Calculated properties

[DFT (PBEsol)] AgScF₄ [P4/mmm]: computed electronic band gap = 2.43 eV
[DFT (PBEsol)] NdTeF [P4/nmm]: theoretical density = 7.503 g/cm3, average nearest-neighbor distance = 2.751 Å, a-axis length = 4.147 Å, c-axis lattice parameter = 7.486 Å, average distance from the Nd site to its 4 nearest neighbors = 2.531 Å; vs measured: a = 4.487, c = 7.345 Å (PbFCl type)
[TM] C₂H₄N₄ [Cc] (remark: doubtful: it includes the strain energy of another functional's geometry): formation energy from the elements = 0.02 eV/atom
[DFT (PBEsol)] Cu₂InO₄ [I4₁/a] (remark: doubtful: the average over energy may be far from the value at the Fermi level itself, and can even change the other way): average DOS within approximately ±0.4 eV of the Fermi level = 0.472 states/eV per atom
[DFT (PBEsol)] CuHg2GaSe4 [Aem2]: energy relative to the I4̄ ordering = 6.168 meV/atom
[mBEEF] HfIr₅Al₄ [P4/mmm], uniaxial [001] strain of +2.25%, laterally clamped: average DOS within approximately ±0.2 eV of the Fermi level = 0.189 states/eV per atom, strain energy = 8.335 meV/atom, uniaxial stress (tension positive) = 8.539 GPa
[WC] NaTi₂O₄ [Pnma]: average DOS within approximately ±0.4 eV of the Fermi level = 0.521 states/eV per atom, electron spin polarization in an energy window around E_F = 39.32 %, maximum spin magnetic moment on a single atom = 0.390 μB
[rev-vdW-DF2] ordered GaTe₀.₅S₀.₅ [P3̄m1], +0.8% uniaxial strain parallel to [11̄00]: volume per atom = 26.3 Å³ per atom
[DFT (PBEsol)] Ba₂Bi₂O₅ [P2₁/c], at 1.5 GPa: volume per atom = 17.8 Å³ per atom
[MVS] MgFePd6 [P4/mmm], -1% biaxial strain in the (001) plane: net magnetic moment μ = 0.56 μ_B/atom
[HSE06 hybrid DFT] ScPtCu2 [P4/mmm]: formation energy from the elements = -0.55 eV/atom
[HSE06 hybrid DFT] Ni5Pd [P4/mmm]: average DOS within approximately ±0.2 eV of the Fermi level = 0.444 states/eV per atom, electron spin polarization in an energy window around E_F = -53.52 %, maximum spin magnetic moment on a single atom = 1.093 μB
[r2SCAN meta-GGA] Sn₃Br₄I₂ [P3̄m1], under biaxial strain of +1% in the (0001) plane (remark: doubtful): directional harmonic mean hole mass ⟨1/m_h*⟩⁻¹ = 1.094 mₑ
[DFT (PBEsol)] Mg2La3Sn [Cmmm], +2.4% uniaxial strain along [010], other dimensions held: average DOS within approximately ±0.2 eV of the Fermi level = 0.991 states/eV per atom, strain energy = 3.860 meV/atom, uniaxial stress (tension positive) = 1.720 GPa
[PET-OMat-S (machine-learned potential)] CoPd₂Ni₅ [Cmmm] (remark: without LO-TO splitting): highest optical phonon frequency at Γ = 279 cm-1
[DFT (PBEsol)] Fe₄As₅O₁₃ [P1̄] (remark: not the ground state; doubtful: the cell isn't fully relaxed): volume per atom = 13.3 Å³ per atom; vs measured: volume = 13.43 Å³/atom (diffraction)